{"formula": "RbCdInI6", "sg": "P312", "xc": "MACE-MPA-0+D3(BJ) (machine-learned potential)", "remark": "doubtful: it relaxed to a cell whose proportions differ from the given one's by over 8%", "volume [Å³ per atom]": 43}
{"formula": "V9Mo2", "sg": "C2/m", "xc": "PBEsol", "volume [Å³ per atom]": 13}
{"formula": "Sn₂VHfO₈", "sg": "Immm", "xc": "r2SCAN+rVV10", "volume [Å³ per atom]": 12}
{"formula": "V₂ZrCaO₈", "sg": "I-4m2", "xc": "HSE06", "volume [Å³ per atom]": 13}
{"formula": "Tl₂TeCl₄IBr", "sg": "I4", "xc": "PET-OMat-S (machine-learned potential)", "volume [Å³ per atom]": 35}
{"formula": "Ta₃HfGe₂", "sg": "Fmm2", "xc": "r2SCAN", "volume [Å³ per atom]": 17}
{"formula": "CsCl-type AgLa", "sg": "Pm-3m", "xc": "r2SCAN+SOC", "volume [Å³ per atom]": 28, "lab value": "volume 26.58 Å³/atom (diffraction)"}
{"formula": "Cu₂LaP₂", "sg": "P-3m1", "xc": "PET-OMAD-S (machine-learned potential)", "volume [Å³ per atom]": 18}
{"formula": "ordered Sn₀.₆Si₀.₂Ge₀.₂", "sg": "Imma", "xc": "SOGGA", "volume [Å³ per atom]": 29}
{"formula": "K2PbSn2Se4", "sg": "C2/m", "xc": "r2SCAN", "volume [Å³ per atom]": 31}
{"formula": "BiPd₁₂Sc₂Sb", "sg": "I4/mmm", "xc": "MACE-MPA-0 (machine-learned potential)", "volume [Å³ per atom]": 17}
{"formula": "Ga₂MgTe₄", "sg": "I-42m", "xc": "HSE06", "volume [Å³ per atom]": 32}